Simulation summary

With r2SCAN, we obtain for C15 TiFe2 a total magnetic moment per atom of 1.1 μB per atom. With PBEsol, we obtain for the (0001) surface of La2AlI3 [P-3m1] a surface energy σ of 0.0 J/m². With PBEsol, with HSE06's band energies, we obtain for ordered Cd0.75Zn0.25Te [I-42m, no. 121] a τ_m (holes) of 40 fs, a c-axis hole mobility (tetragonal, trigonal or hexagonal crystal) of 130 cm²/(V s), a mobility of holes along the most favourable axis, computed using full matrix elements of 140 cm²/(V s), an abs(S) at n_h = 10¹⁸ cm⁻³ (same model) of 430 μV/K, a HSE06 valence-band density-of-states mass of 0.62 m_e and a μ_e ⊥ c (tetragonal, trigonal or hexagonal) of 1500 cm²/(V s). With r2SCAN, we obtain for Cu2BN [P-3m1, no. 164] a density ρ of 5.89 g/cm^3, a decomposition energy (negative if stable) of 63 meV/atom, an E_coh per atom of 5.32 eV per atom and an electronic DOS g(E_F) of 0.15 per eV per atom. Calculations on Cs2CdGeI6 [Fm-3m, no. 225] with r2SCAN yield a density ρ of 4.74 g/cm^3, a decomposition energy (negative if stable) of 37 meV/atom and an E_coh per atom of 2.41 eV per atom. With r²SCAN+rVV10, we obtain for CsPbF3 [P4mm, no. 99] a V/N of 22 Å³ per atom. When CsPbF3 (Pm-3m) is measured, the volume is 22.12 Å³/atom (diffraction). With Boltzmann equation in the hybrid HSE06, we obtain for Be2GeS4 [I-42m, no. 121] (temperature: 300, grain: 20) an average lattice thermal conductivity at 300 K from the Boltzmann transport equation (HSE06) of 26.42 W m⁻¹ K⁻¹, a lattice thermal conductivity along the least conductive direction at 300 K (BTE, HSE06) of 22.89 W m⁻¹ K⁻¹, a ratio of κ_L along the most conductive direction to that along the least conductive at 300 K (Boltzmann transport, HSE06) of 1.46, an average fractional linewidth Γ/ω at T = 300 K from the HSE06 phonon BTE of 0.60 %, a coherence fraction κ_C/κ_L at 300 K (HSE06, BTE) of 0.00 % and an isotropically averaged κ_ph for 20 nm grains at 300 K at the HSE06 level of 5.2 W m⁻¹ K⁻¹. With Eliashberg theory (on r²SCAN's linear response, with PBEsol's spin-orbit correction), we obtain for Ga3GeTe2 [R3m] (spin-orbit: if heavy) an intrinsic coherence length ξ_0 (r²SCAN, SOC-corrected where applicable) of 566 nm and a r2SCAN λ⟨ω²⟩ with spin-orbit correction where applied of 140 meV². Calculations on SnO2 [I-43m, no. 217] with the Bethe-Salpeter equation (on r²SCAN's bands) yield an E_b^BSE (lowest singlet exciton) of 1.287 eV, a singlet–triplet energy gap ΔE_ST of 410.5 meV, a f_osc (first bright exciton, optimal polarization) of 0.4 per nm³, a total oscillator strength f_tot of the first bright exciton of 0.42 per nm³, an offset above S_1 of the lowest singlet exciton that is not optically dark of 0.000 meV and an energy offset ΔE of the lowest optically bright exciton from the lowest singlet state of 0.000 meV. As measured, SnO2 (rutile, P42/mnm) has an exciton binding energy of 0.033 eV (single crystal, 1.3 K, Rydberg of series n = 2 to 5, exciton absorption series). Calculations on BONH2 [P212121, no. 19] with r2SCAN yield an E_form of -1.2 eV per atom. With r²SCAN+rVV10, from the Fermi surface, we obtain for Cs2RbBaBi4O12 [P4/mmm, no. 123] a directionally averaged Drude plasma energy of 2.59 eV. With r2SCAN, we obtain for Cs2ScReB2O9 [C2221, no. 20] a V/N of 18 Å³ per atom. With full matrix elements in PBEsol, on HSE06's bands, we obtain for famatinite-type In0.25Ga0.75N (carriers: electrons) a μ_e from full e–ph matrix elements of 2400 cm²/(V s). With rev-vdW-DF2, we obtain for HfGeTe4 [Cm, no. 8] a total magnetic moment per atom of 0.0 μB per atom. With Boltzmann equation in r²SCAN, we obtain for Mg2GaSbN4 [Pc, no. 7] (temperature: 300) a mean phonon thermal conductivity at 300 K calculated with the r2SCAN functional of 51.7 W m⁻¹ K⁻¹, a κ_lat along the lowest-conductivity axis (T = 300 K, BTE, r²SCAN) of 48.95 W m⁻¹ K⁻¹, a lattice thermal conductivity anisotropy ratio κ_max/κ_min at 300 K (BTE, r2SCAN) of 1.13, a mean relative phonon linewidth at 300 K (BTE, r2SCAN) of 0.44 % and a coherence fraction κ_C/(κ_P + κ_C) at 300 K from r2SCAN BTE calculations of 0.26 %. Calculations on La2Pd11Ga3Th4O10 [Cmcm, no. 63] with r2SCAN yield a density ρ of 9.66 g/cm^3, a decomposition energy (negative if stable) of 52 meV/atom, an E_coh per atom of 6.10 eV per atom and an electronic DOS g(E_F) of 0.23 per eV per atom. Calculations on Li5MgB5 [P-6m2, no. 187] with r2SCAN yield a total magnetic moment per atom of 0.0 μB per atom. Calculations on LiMnF3 [Pnma, no. 62] with r²SCAN+U, at 0 K, by one route yield a P_s of 0 μC/cm². With r2SCAN, we obtain for ordered Mg0.5Zn0.5F2 [Cmmm, no. 65] an E_form of -3.2 eV per atom. Calculations on the (30-31) surface of Cu3Al [P63/mmc] with r2SCAN yield a surface energy σ of 1.6 J/m². Calculations on NaCu3TiSe4 [P-43m, no. 215] (temperature: 300) with Boltzmann equation in r²SCAN yield an average κ_L at 300 K (BTE, r2SCAN) of 1.59 W m⁻¹ K⁻¹, a κ_lat along the lowest-conductivity axis (T = 300 K, BTE, r²SCAN) of 1.59 W m⁻¹ K⁻¹, a lattice thermal conductivity anisotropy ratio κ_max/κ_min at 300 K (BTE, r2SCAN) of 1.00, a mean relative phonon linewidth at 300 K (BTE, r2SCAN) of 3.87 % and a coherence fraction κ_C/(κ_P + κ_C) at 300 K from r2SCAN BTE calculations of 9.17 %. With r²SCAN+rVV10, we obtain for Po3Se4 [C2/c, no. 15] an E_form of 0.0 eV per atom. With r2SCAN, we obtain for La4O4(SeO3)Se [P-1, no. 2] a shear modulus of elasticity of 31 GPa and a modulus of elasticity of 82 GPa. With r²SCANh, we obtain for VSbO4 [I41md, no. 109] a calculated band gap E_g of 1.4 eV. Calculations on Ca4BiO3 [P63/mmc, no. 194] with r2SCAN yield a spectral width of the transparent region above the lowest plasmon frequency of 0.00 eV, a width of the hyperbolic energy window of 0.54 eV, a C* value in CIELAB colour space of 17, a color coordinate L* of 71, a CIELAB red–green component of -9 and a b* of 15. With r2SCAN, we obtain for SrLa5BiSe7 [P1] an E_form of -2.2 eV per atom. With HSE06, we obtain for ordered Ge0.75Si0.25O2 [Immm, no. 71] a calculated band gap E_g of 4.5 eV. With HSE06, we obtain for Sr6La2Al4O15 [Cc, no. 9] an E_form of -3.1 eV per atom. With PBEsol, we obtain for BaAlGe3 [I4mm, no. 107] a shear modulus of elasticity of 26 GPa and a modulus of elasticity of 67 GPa. With r2SCAN, we obtain for the (001) surface of FeSbTe [P21/c, no. 14] a work function of 4.7 eV. With PBEsol, we obtain for Hf2NH [P-3m1, no. 164] an E_form of -1.2 eV per atom. With phonons alone in r²SCAN, at 300 K, we obtain for Hf2O [Pnnm] an electron λ_mfp (300 K, r2SCAN) of 10.5 nm.